Calculated properties

When unstrained WMoS4 (alloy, P63/mmc) is measured, the band gap is 1.4 eV (photoluminescence at ambient conditions). According to PBE+D3(BJ), WMoS4 (tungsten molybdenum sulfide) [Cm] (-3.6% biaxial strain in the (100) plane, other dimensions held) has a theoretical energy band gap of 0.83 eV. According to HSE06, a sheet of ScSbTe2Se has a theoretical energy band gap of 1.64 eV. At the PBEsol0 level, PbTiO3 [Pm-3m] (on the lattice of PbZrO3) shows a theoretical energy band gap of 3.52 eV. At the GGA-PBEsol level, SnSiGe2 [P-4m2] shows a theoretical energy band gap of 0.00 eV. Measurements on unstrained SiC (2H, P63mc) find a band gap of 3.33 eV (indirect). At the GW (G0W0@PBE) level, wurtzite SiC (+1.2% uniaxial strain along [1-100]) shows a theoretical energy band gap of 3.12 eV. According to HSE06, Li8GeO6 [R-3] (+1.6% biaxial strain in the (0001) plane, other dimensions held) has a theoretical energy band gap of 5.76 eV. According to AM05+U, KLaMoO4 (potassium lanthanum molybdenum oxide) [P4/nmm] has a theoretical energy band gap of 0.00 eV. At the GGA-PBEsol level, intermetallic PbSn9 [C2] (at 2 GPa) shows a theoretical energy band gap of 0.00 eV. At the HSE06 level, Ba2SnTiO6 (barium tin titanium oxide) [Amm2] shows a theoretical energy band gap of 3.70 eV. At the revTPSS level, intermetallic W6Ir5Pt [Pmm2] (at 10 GPa) shows a theoretical energy band gap of 0.00 eV. Experiment gives MoAs2 (C2/m) a band gap of 0 eV (a metal, no gap). According to HSE06, MoAs2 (molybdenum arsenide) [C2/m] has a theoretical energy band gap of 0.00 eV. According to HSE03, In2AlN3 (indium aluminum nitride) [P3m1] has a theoretical energy band gap of 1.17 eV.